First-principles data

With r2SCAN, we obtain for ZrWN2 (Pnma) a Wulff shape elongation of 1.02, a flatness of the equilibrium crystal shape of 1.09, an area fraction of the dominant facet family in the Wulff shape of 43 %, an area-averaged γ of the equilibrium crystal shape (ECS) of 2.002 J/m^2, a formation energy at a particle size of 5 nm of -1.009 eV/atom and a degree of sphericity of the equilibrium crystal habit of 0.94. Calculations on Ba2Mg2MnF10 (C2/m) with r²SCAN+U yield a formation energy from the elements of -3.82 eV/atom. Calculations on TiWAl6(112) surface (P4/mmm) with r2SCAN yield a specific surface energy of 1.60 J/m^2. With r²SCAN+rVV10, we obtain for Ti8O13(21-34) surface (R-3) a specific surface energy of 1.06 J/m^2. With HSE06+D3, we obtain for matlockite-type PbBrF a net magnetization of 0.00 μB per atom. With RPBE, we obtain for RuGe2(111) surface (C2/m) a specific surface energy of 1.05 J/m^2. With r²SCAN+rVV10, we obtain for Th3Pd4(11-20) surface (R-3) a work function Φ of 3.55 eV. With r²SCAN+rVV10, we obtain for ordered ZnTe0.75Se0.25 (I-42m) a D_calc of 5.63 g/cm3, an energy above the convex hull of competing phases of 12 meV per atom and an energy of cohesion of 2.70 eV/atom. With r²SCANh, we obtain for LaCoN3 (C2/m) a cell volume per atom of 15.7 Å3/atom. Calculations on Sr2HgS3 (Fdd2) with r2SCAN yield a DOS effective mass of electrons mde of 0.30 m₀, a valence-band DOS effective mass of 4.05 m₀, a closest approach in energy of the next band to the lowest conduction band in the vicinity of the CBM of 0.36 eV, a lightest principal electron mass of 0.21 m₀, a heaviest principal electron mass of 0.43 m₀ and an energy separation between the CBM and the opposite-spin conduction band edge of 0.00 eV. Calculations on SrMg2Ga2N4 (Cm) with r2SCAN yield a net magnetization of 0.00 μB per atom. Calculations on Sr3Si4 (Immm) with r2SCAN yield a shear modulus G of 37 GPa and a modulus of elasticity in tension of 90 GPa. With the study of doping limits (r²SCAN, against HSE06's band edges), we obtain for LiCuIn2Se4 (I-4) an n-type pinning energy below the CBM of 0.077 eV and a p-type Fermi-level pinning energy above the valence-band maximum of 0.24 eV. Calculations on LaZnGe (P63/mmc) with r2SCAN yield a net magnetization of 0.00 μB per atom. As measured, Zn2In2O5 (phase not stated) has a band gap of 2.9 eV (3.6e+20 carriers per cm³). With an optimally tuned hybrid with spin-orbit coupling, we obtain for Zn2In2O5 (R3m) a calculated electronic band gap of 2.99 eV. Calculations on La5Pt2O12 (C2/m) with r2SCAN yield a D_calc of 7.22 g/cm3, an energy above the convex hull of competing phases of -16 meV per atom, an energy of cohesion of 6.15 eV/atom and a DOS at the Fermi level of 0.30 per eV per atom. With r2SCAN, we obtain for the (11-1) surface of Cu2NiO4 (C2/c) a specific surface energy of 1.05 J/m^2. Calculations on Ag2SiSe2S (Cmc21) with r²SCAN+rVV10, with faces that a learned potential relaxed and DFT didn't yield a 5 nm particle formation energy from slabs optimized with a machine learning potential rather than DFT of -0.271 eV/atom. Calculations on Zr2CuAl (Fm-3m) with r2SCAN yield a bulk elastic modulus of 118 GPa. With r2SCAN, we obtain for a neutral Y vacancy in YPtGa3 (I4mm) (Y-rich) a defect formation energy of 3.97 eV. Calculations on Sc5ZrN6(111) surface (C2/m) with RPA, on RPBE's structures yield a RPA adsorption energy of CO of -1.11 eV. With r2SCAN, we obtain for the (111) surface of Fe6SiB2 (Immm) a specific surface energy of 2.12 J/m^2. Calculations on CuCrO4 (Cmcm) with HSE06 yield a cell volume per atom of 12.2 Å3/atom. Calculations on SrLaInO4 (Pnma) with HSE06 yield a calculated direct band gap of 4.23 eV and a calculated fundamental gap including spin–orbit effects of 4.15 eV. With r2SCAN, we obtain for Fe5Ni4(105) surface (I4/mmm) a work function Φ of 4.50 eV. In the lab, Fe2CuGe2 (Pmma) shows a volume of 13.39 Å³/atom (diffraction). Calculations on Fe2CuGe2 (Pmma) with r2SCAN yield a cell volume per atom of 13.5 Å3/atom. Calculations on ScGeTe4(010) surface (Cmc21) with the study of adsorption in HSE06+D4 (starting from r²SCAN+rVV10's structures) yield a ΔE_ads(CO) at the HSE06-D4 level of -0.13 eV. Calculations on ThHfNb2C4 (P2/m) with r2SCAN yield a formation energy from the elements of -0.54 eV/atom. With HSE06, we obtain for 1:2 ordered perovskite Ba3MgTa2O9 a calculated direct band gap of 5.06 eV. In the lab, Tm2AlSi2 (Immm) shows a volume of 19.32 Å³/atom (diffraction). With r2SCAN, we obtain for Tm2AlSi2 (Immm) a cell volume per atom of 19.4 Å3/atom. With r2SCAN, we obtain for Li(111) surface (Im-3m) a specific surface energy of 0.53 J/m^2. With r2SCAN, we obtain for Hf4NbN4(001) surface (I4/m) (remark: on (001), with the saddle 0.10 eV below the gas) a r2SCAN E_act for surface dissociation of NH3 (gas-phase initial state) of 0.00 eV.